According to SevenNet-0 (machine-learned potential), Zn8CdSe9 (P1) (far pair) has a defect pairing energy (negative when pairing is favourable) of -0.011 eV.
At the PET-OMAD-S (machine-learned potential) level, auricupride (AuCu3) shows an average volume per atom of 12.8 Å3/atom. Measurements on it find a volume of 13.08 Å³/atom (diffraction).
At the r2SCAN+D3(BJ) level, a sheet of Mo2SSe3 (Pmc21) (2 layers) (remark: doubtful) shows an ionization potential (IP) of 5.65 eV.
According to PBEsol, an Au(Ag) center in Ca4Ag2ZnGa (R-3m, No. 166) (1 of 8 replaced) has a substitution energy of -0.93 eV.
According to HSE06, the (10-10) LaVN2 surface (P3121, No. 152) (film 16.0 angstroms in thickness) has an average DOS within approximately ±0.2 eV of the Fermi level of 0.249 states/eV per atom, a degree of spin polarisation around E_F of 19.77 % and a highest spin moment of any atom of 1.224 μB.
At the r2SCAN level, Fe3Pd4Co (I4/mmm) shows an average DOS within approximately ±0.4 eV of the Fermi level of 0.548 states/eV per atom, a degree of spin polarisation around E_F of -54.29 % and a highest spin moment of any atom of 3.268 μB.
According to HSE06, an Al(Ca)⁰ center (next to 12 Al, 1 Ca and 3 Y) in Ca3YAl8 (P3m1, No. 156) (supercell of 36 atoms) has an average DOS within approximately ±0.4 eV of the Fermi level of 0.446 states/eV per atom.
At the r2SCAN level, SnGeO4 (I41md, No. 109) shows a lattice parameter a of 6.506 Å and a c-axis length of 6.074 Å.
At the PBEsol level, a neutral F interstitial in TlPdF3 (Pm-3m) (40-atom cell) shows an average DOS within approximately ±0.4 eV of the Fermi level of 0.291 states/eV per atom.
According to TASK, a (010)-oriented surface of GaNbO4 (gallium orthoniobate) (Pnc2, No. 30) (film 9.3 angstroms in thickness) has an electron affinity of 4.80 eV.
According to PBEsol, Fe11Si5 (Pm-3m, No. 221) has an average DOS within approximately ±0.4 eV of the Fermi level of 0.772 states/eV per atom, a degree of spin polarisation around E_F of 39.96 % and a highest spin moment of any atom of 2.563 μB.
At the HSE06 level, the (001) YAuSi surface (Pnma, No. 62) (film 11.6 angstroms in thickness) (remark: doubtful: it includes the strain energy of another functional's geometry) shows a specific surface energy of 1.69 J/m².